{"formula": "Pb2O3", "sg": "R-3", "xc": "r2SCANh", "ΔE_f [eV atom⁻¹]": -1.0, "measured": "Pb2O3 (P21/c): formation enthalpy -491.7 kJ/mol (298 K)"}
{"formula": "HfMoC2", "sg": "R3m", "xc": "r²SCAN", "atomic volume [Å^3/atom]": 11}
{"formula": "cubic ordered Ga0.875Al0.125P", "sg": "F-43m, #216", "xc": "HSE06", "calculated bandgap energy [eV]": 2.3}
{"formula": "orthorhombic SrTh(BO3)2", "sg": "Pmn21, #31", "case": "(010) slab, against: GaN", "xc": "r²SCAN", "remark": "about 2.1 eV more on a face of like energy", "ionisation potential from a semi-local functional [eV]": 3.46, "semilocal electron affinity χ = E_vac − E_C [eV]": -1.71}
{"formula": "triclinic Li12WMo5O24", "sg": "P1, #1", "xc": "HSE06", "net spin moment [Bohr magnetons per atom]": 0.0}
{"formula": "orthorhombic HfTa2Co2CuInSn2", "sg": "Imm2, #44", "case": "(112) slab, no spin", "xc": "r²SCAN", "remark": "may be polar", "surface energy σ [J/m^2]": 2.1}
{"formula": "tetragonal Ba2Sc8Ir5Pd3", "sg": "I4/mmm, #139", "xc": "GGA-PBEsol", "calculated bandgap energy [eV]": 0.0}
{"formula": "monoclinic CaAl2O4", "sg": "P21/m, #11", "xc": "HSE06", "atomic volume [Å^3/atom]": 11, "measured": "CaAl2O4 (P21/c): volume 12.73 Å³/atom (diffraction)"}
{"formula": "orthorhombic Cs3Rb2C6", "sg": "C2221, #20", "xc": "HSE06", "calculated bandgap energy [eV]": 0.0}
{"formula": "monoclinic Mg8Cd7Zn16PoTe32", "sg": "Cm, #8", "case": "no spin", "xc": "HSEsol", "atomic volume [Å^3/atom]": 31}
{"formula": "KNaNb2Te4", "sg": "Pnnm", "xc": "r2SCAN+rVV10", "atomic volume [Å^3/atom]": 27}
{"formula": "cubic LiLa4Ni", "sg": "F-43m, #216", "case": "(110) slab, no spin", "xc": "r²SCAN", "surface energy σ [J/m^2]": 0.8}